Within DFT-HSE06, Ca2HoTaO6 (P2_1/c) (remark: 4f levels left out) is found to have a calculated Eg of 5.72 eV.
Measurements on TaOs (phase not stated) find a band gap of 0 eV (a metal, no gap). Within DFT-r2SCAN, TaOs (Pm-3m) is found to have a calculated Eg of 0.00 eV.
CdAlBiTe (Pmn2_1) was studied in DFT-r2SCAN, where its calculated Eg equals 0.49 eV.
Within DFT-r2SCAN, ZnZrNb2O8 (C2/c) is found to have a calculated Eg of 3.76 eV.
Within DFT-HSE06, BaGa2Se4 (Fddd) is found to have a calculated Eg of 2.97 eV.
Nb3Ni3C (Fd-3m) was studied in DFT-r2SCAN, where its calculated Eg equals 0.00 eV.
Within DFT-HSE06, KCuIn2Se4 (Cmcm) is found to have a calculated Eg of 0.00 eV.
Experiment gives ZnTe (F-43m) a band gap of 2.2 eV (approximate). Within DD-r²SCANH with spin-orbit coupling, sphalerite zinc telluride is found to have a calculated Eg of 2.29 eV.
Measurements on Al2O3 (phase not stated) find a band gap of 8.7 eV (approximate value). Al2O3 (Cc) was studied in DFT-HSE06, where its calculated Eg equals 5.74 eV.
Hf2FeSi2 (C2/m) was studied in r²SCAN+rVV10, where its calculated Eg equals 0.00 eV.
Within DFT-HSE06, silver orthosilicate (P4_2/n) is found to have a calculated Eg of 1.86 eV.
Within DFT-HSE06, lanthanum heptatantalate (P-6c2) is found to have a calculated Eg of 4.75 eV.
When MgO (Fm-3m) is measured, the band gap is 7.8 eV. periclase (magnesium oxide) was studied in DFT-r2SCAN, where its calculated Eg equals 5.68 eV.
Within GW (G0W0 from r²SCAN), BiSc3S6 (P21/m) (start: r²SCAN) is found to have a calculated Eg of 2.73 eV.
K2Pb2O3 (I2_13) was studied in G0W0 with spin-orbit coupling, where its calculated Eg equals 2.30 eV.
Within DFT-r2SCAN, Tc3Ni7 (C2/m) is found to have a calculated Eg of 0.00 eV.